CdSnO3 (space group R3c) by HSE06 → mean atomic volume 12.3 Å³ per atom
hexagonal Sc₂CAs (space group P6₃/mmc) by LDA → mean atomic volume 15.4 Å³ per atom
monoclinic Pb₆S₅ (space group C2/m), +1% equibiaxial strain in (001) by HISS → mean atomic volume 27.7 Å³ per atom
hexagonal SnTaSe₂ (space group P-6m2) by PBEsol → mean atomic volume 22.9 Å³ per atom
orthorhombic ordered Hf₁.₅Ti₀.₅Ge (space group Fmm2) by WC → mean atomic volume 18.2 Å³ per atom
triclinic PdSe₂Br₆ (space group P-1), at 4 GPa by r2SCAN+D3(BJ) → mean atomic volume 25.6 Å³ per atom
LiCdSb (space group F-43m) by PET-MAD-S 1.6 (machine-learned potential) → mean atomic volume 24.8 Å³ per atom
Ga2Al2Te3S3 (space group Cm) by LDA → mean atomic volume 23.2 Å³ per atom
RbBaSb (space group P63/mmc) by LAK → mean atomic volume 42.0 Å³ per atom
orthorhombic NiGe (space group Pnma) by HISS → mean atomic volume 12.9 Å³ per atom [experiment: volume = 13.40 Å³/atom (diffraction)]
tetragonal TiHf₂Mg (space group P4/mmm) by HSE06 → mean atomic volume 21.3 Å³ per atom
orthorhombic ordered Ta₀.₂₅Nb₀.₇₅ (space group Cmcm) by optB88-vdW → mean atomic volume 18.0 Å³ per atom